DFT results

NaSrMg (P3m1, No. 156), compare: mixture; RPBE; V0 (RPBE) 38.00 Å³/atom; formation energy computed using the RPBE functional -0.020 eV atom⁻¹
ordered In0.2Ga0.8N (I-4, No. 82), compare: mixture; RPBE; V0 (RPBE) 12.82 Å³/atom; formation energy computed using the RPBE functional -0.166 eV atom⁻¹
SrCu9Zn4 (I4/mcm, No. 140), compare: mixture; RPBE; V0 (RPBE) 15.45 Å³/atom; formation energy computed using the RPBE functional -0.114 eV atom⁻¹
Hf4CN3 (R-3m, No. 166), compare: mixture; RPBE; V0 (RPBE) 12.20 Å³/atom; formation energy computed using the RPBE functional -1.354 eV atom⁻¹
Cr2SiO5 (I41/amd), compare: mixture; RPBE; V0 (RPBE) 11.30 Å³/atom; formation energy computed using the RPBE functional -2.119 eV atom⁻¹; largest magnetic moment on any atom in GGA-RPBE 2.34 Bohr magnetons
CoScTe (F-43m), compare: mixture; RPBE; V0 (RPBE) 19.01 Å³/atom; formation energy computed using the RPBE functional -0.711 eV atom⁻¹
In3S4 (Fd-3m, No. 227), compare: mixture; RPBE; V0 (RPBE) 25.87 Å³/atom; formation energy computed using the RPBE functional -0.450 eV atom⁻¹ [lab value: volume 22.02 Å³/atom (diffraction)]
Ti7Ge2N10 (P-3m1, No. 164), compare: mixture; RPBE; V0 (RPBE) 11.21 Å³/atom; formation energy computed using the RPBE functional -1.071 eV atom⁻¹
Ga2Ge3O9 (Cm, No. 8), compare: mixture; RPBE; V0 (RPBE) 11.36 Å³/atom; formation energy computed using the RPBE functional -1.474 eV atom⁻¹
L21 DyCu2In, compare: mixture; RPBE (remark: 4f levels left out); V0 (RPBE) 18.99 Å³/atom; formation energy computed using the RPBE functional -0.316 eV atom⁻¹ [lab value: volume 17.91 Å³/atom (diffraction)]
SrAg4Sb2 (R-3m, No. 166), compare: mixture; RPBE; V0 (RPBE) 25.09 Å³/atom; formation energy computed using the RPBE functional -0.311 eV atom⁻¹ [lab value: volume 23.19 Å³/atom (295 K, diffraction)]
SrMg3Cd2 (P6/mmm, No. 191), compare: mixture; RPBE; V0 (RPBE) 27.94 Å³/atom; formation energy computed using the RPBE functional -0.175 eV atom⁻¹
InAlO3 (Pnma, No. 62), compare: mixture; RPBE; V0 (RPBE) 10.40 Å³/atom; formation energy computed using the RPBE functional -2.014 eV atom⁻¹
SiO2 (R-3c, No. 167), compare: structure; RPBE; V0 (RPBE) 12.31 Å³/atom; formation energy computed using the RPBE functional -2.554 eV atom⁻¹ [lab value: SiO2 (P3221): volume 13.03 Å³/atom (diffraction); SiO2 (low-temperature quartz, P3121): formation enthalpy -911.5 kJ/mol (298 K)]
RbBiO3 (Pm-3m, No. 221), compare: structure; RPBE; V0 (RPBE) 16.80 Å³/atom; formation energy computed using the RPBE functional -0.850 eV atom⁻¹
ordered Hf0.5Zr0.5N (R-3m, No. 166), compare: structure; RPBE; V0 (RPBE) 12.15 Å³/atom; formation energy computed using the RPBE functional -1.516 eV atom⁻¹